| compound | symmetry | case | lab value | method | remark | result |
|---|---|---|---|---|---|---|
| cubic NiGaSn | F$\bar{4}$3m | - | - | DFT-HSE06 | - | DOS within ~0.2 eV of E$_F$ 0.260 states/eV per atom; average electron speed at the Fermi level 12.47 10⁵ m/s |
| hexagonal CoAl$_2$ | P$\bar{6}$2m | - | - | DFT-HSE06 | - | atomic volume 12.7 A^3/atom |
| tetragonal SnSe$_2$ | I$\bar{4}$2d | -4.5% [110] uniaxial strain | unstrained SnSe2 (1T layered hexagonal (trigonal), P-3m1): band gap 1.0 eV (optical absorption) | vdW-DF2 | doubtful: it relaxed to a cell whose proportions differ from the given one's by over 8% | computed energy band gap 0.49 eV |
| Sn3S5Te | P3m1 | - | - | DFT-HSE06 | - | computed energy band gap 0.00 eV |
| tetragonal NaCu$_2$PSe$_4$ | I$\bar{4}$2m | - | - | WC | - | atomic volume 22.1 A^3/atom |
| cubic K$_2$HfTeO$_6$ | Fm$\bar{3}$m | +2.4% [001] uniaxial strain | - | DFT-HSE06 | - | computed energy band gap 4.14 eV |
| hexagonal BaGa$_2$Sn$_3$ | P6/mmm | - | - | HISS+SOC | - | computed energy band gap 0.00 eV |
| hexagonal Hf$_2$V$_3$NbN$_6$ | P$\bar{6}$m2 | - | - | PET-OMAD-S (machine-learned potential) | - | atomic volume 9.7 A^3/atom |
| rhombohedral Nb$_2$GaAl$_3$ | R$\bar{3}$m | - | - | PBEsol+DMFT | - | largest screened d-shell local moment in the paramagnetic phase 0.133 μ_B; largest instantaneous d-electron local moment 1.753 μ_B; quasiparticle mass renormalization 1.099 |
| Ti3C2N | Immm | - | - | GFN1-xTB (tight binding) | - | atomic volume 9.6 A^3/atom |
| Co4Ag | Immm | - | - | EAM (force field) | - | Γ-point frequency of the computational cell's topmost phonon branch 285.2 cm⁻¹ |
| rhombohedral In$_2$Al$_3$AsBi$_4$ | R3m | - | - | DFT-r2SCAN | - | heat of formation -0.06 eV/atom |
| rhombohedral NaSbSe$_2$ | R$\bar{3}$m | biaxially strained by +1.5% in the (11$\bar{2}$0) plane | - | Hartree-Fock | - | wavenumber of the lowest-lying optical phonon at the Brillouin zone centre (negative if imaginary) -155.9 cm⁻¹ |
| monoclinic K$_2$Mg$_2$SbP | P2$_1$/m | 2/2 SL | - | PET-OMAD-S (machine-learned potential) | - | heat of formation -0.61 eV/atom |
| rhombohedral AgRhS$_2$ | R$\bar{3}$m | - | - | DFT-HSE06 | - | a-axis lattice constant 3.542 angstrom; c-axis length 21.31 angstrom; theoretical density 5.915 g/cc; ⟨d$_{NN}$⟩ 2.363 angstrom; minimum Rh–neighbor distance d$_{min}$ 2.359 angstrom |
| Ir | - | biaxially strained by +0.8% in the (111) plane | unstrained Ir (Fm-3m): volume 14.15 Å³/atom (diffraction) | DFT-r2SCAN | - | atomic volume 14.4 A^3/atom |